Computed values

When orthorhombic NiY₃ (Cmcm) (spin polarization neglected) is calculated with r2SCAN meta-GGA, the volume is 27.0 Å³/atom.
When rhombohedral AlMg₃CuS₅ (R3m) is calculated with r2SCAN meta-GGA, the volume is 18.0 Å³/atom.
We ran r2SCAN meta-GGA on monoclinic GeNb₂O₆ (Cc) and found that its volume is 12.8 Å³/atom.
When hexagonal ZrHf₃C₃N (P6₃mc) is calculated with r2SCAN meta-GGA, the volume is 12.4 Å³/atom.
We ran r2SCAN meta-GGA on orthorhombic Ni₂TiZr (Amm2) and found that its volume is 15.1 Å³/atom.
We ran HSE06+D3 on orthorhombic GaLiCs₂As₂ (Pmma) and found that its volume is 29.8 Å³/atom.
We ran r2SCAN+rVV10 on monoclinic Nb₅SbSe₃ (Cm) and found that its volume is 19.3 Å³/atom.
We ran r2SCAN meta-GGA on orthorhombic W₃ZrLuC₅ (Pmn2₁) and found that its volume is 11.4 Å³/atom.
When Cs5BiTaO3 (Cmc21) (no spin) is calculated with r2SCAN+rVV10, the volume is 40.0 Å³/atom.
When trigonal Pd₁₅CsS₂ (P-3) is calculated with r2SCAN meta-GGA, the volume is 18.4 Å³/atom.
When cubic V₂Ni₃O₈ (P4₃32) is calculated with r2SCAN+U, the volume is 10.7 Å³/atom. In the lab, V2Ni3O8 (Cmce) shows a volume of 10.74 Å³/atom (diffraction).
We ran r2SCAN meta-GGA on monoclinic Sn₅Ni₄Ba₉O₂₇ (Cm) and found that its volume is 14.2 Å³/atom.
When tetragonal FeZnLaBaO₅ (P4mm) is calculated with HSE06 hybrid DFT, the volume is 13.7 Å³/atom.
We ran r2SCANh on triclinic AgBa₁₈N₆F₁₇ (P1) and found that its volume is 23.1 Å³/atom.
When orthorhombic CuKRb₄O₃ (Immm) is calculated with r2SCAN meta-GGA, the volume is 24.1 Å³/atom.
We ran r2SCAN meta-GGA on Y2Sc3RuSn2 (P4/mmm) and found that its volume is 24.4 Å³/atom.
We ran r2SCAN+rVV10 on orthorhombic NbS₂ (Ama2) and found that its volume is 20.4 Å³/atom.
When hexagonal Pt₃Sm₃Ca₂ (P6₃/mcm) is calculated with r2SCAN meta-GGA, the volume is 24.7 Å³/atom.
We ran r2SCAN+rVV10 on Ba4IrO6 (R-3c) and found that its volume is 17.1 Å³/atom.
We ran HSE06 hybrid DFT on orthorhombic Mg₂SrN₂ (Pnma) and found that its volume is 13.9 Å³/atom.
When Sc3Zr2Ni5Sn5 (Imm2) is calculated with r2SCAN meta-GGA, the volume is 19.2 Å³/atom.
When trigonal PbTlHf₄B₆ (P3m1) is calculated with r2SCAN meta-GGA, the volume is 13.6 Å³/atom.
When rhombohedral PdNiEr₃ (R3) is calculated with r2SCAN meta-GGA, the volume is 22.3 Å³/atom.
When monoclinic MoZr₂O₇ (P2₁/c) is calculated with r2SCAN meta-GGA, the volume is 12.0 Å³/atom.